GGA-PBEsol gives neutral hafnium on the germanium site in Rh6HfGe3P (space group #187) (33-atom simulation cell) a N(E) within ~0.4 eV of E_F of 0.458 states/eV per atom.
r²SCAN predicts that Zn4Cd3MgO8 (space group #6) has an a-axis lattice constant of 5.885 Å, a unit cell dimension b of 3.356 Å and a c-axis length of 10.81 Å.
TM predicts that In2AsSb(110) surface (space group #26) (3.9 Å thick film) has a conduction band minimum below the vacuum level of 3.6 eV.
GGA-PBEsol gives the (010) surface of InAlPAs (space group Cm) (10.2 Å film) a conduction band minimum below the vacuum level of 4.4 eV.
HSE06 predicts that the (100) surface of WPt2Ni2 (space group C2/m) (9.0 Å film) (remark: doubtful: it includes the strain energy of another functional's geometry) has a surface energy γ of 3.1 J/m2.
GGA-PBEsol gives V5Nb3 (space group #65) a lowest optical-branch frequency at the BZ center (negative for an imaginary mode) of 24.26 cm⁻¹.
r2SCAN+SOC predicts that bismuth incorporated on the niobium sublattice (site 2 of 2) in Nb3Ca2O8 (space group #12) (1/6 substitution) (remark: doubtful: it includes the strain energy of another functional's geometry) has an energy of substitution of 4.8 eV.
r2SCAN+rVV10 gives Zn substituting for Sb (3-fold site) in Sb2AsS2 (space group C2/m) (1 in 12) an energy of substitution of 0.7 eV.
BEEF-vdW predicts that the (001) surface of CuAu2Te4 (space group C2/m) (12.1 Å film) has a N(E) within ~0.2 eV of E_F of 0.512 states/eV per atom.
LDA predicts that chalcopyrite AlAgS2 has a calculated widest gap in the density of states around E_F of 2.008 eV and a calculated HOMO-LUMO gap of 2.008 eV. Measurements on AlAgS2 (I-42d) find a band gap of 3.19 eV (the energy of the direct band-edge exciton, at 300 K, by thermoreflectance spectroscopy, on a single crystal).
BEEF-vdW predicts that a (10-11) film of Nb6Ni7 (about 8 Å thick, with Ta for the outermost Nb) has a N(E) within ~0.2 eV of E_F of 1.148 states/eV per atom.
r²SCAN gives VNbCu2O6 (space group #146) (remark: doubtful: the cell and its end members may not have kept one structure) an enthalpy of mixing ΔH_mix from the R-3 end members CuVO3 and CuNbO3 of 1.215 meV atom⁻¹.
HSE03 predicts that a (110) film of K2NaZnF6 (about 9 Å thick, with Cl for the outermost F) (remark: doubtful) has a WF of 6.1 eV.
HSEsol gives AlNi2Ti2(100) surface (space group #127) (10.1 Å thick film) a calculated energy gap of 0.0 eV.
OFR2 gives neutral niobium on the hafnium site (site 1 of 3) in NbHf3C2Si2 (space group #156) (32-atom simulation cell) a N(E) within ~0.4 eV of E_F of 0.391 states/eV per atom.
PBEsol+DMFT gives PtCo4Ru2GeSi4 (space group #107) a max. long-lived d moment (PM state) of 0.358 μB, a largest equal-time local magnetic moment of any d shell of 1.430 μB and a QP mass enhancement of 1.445.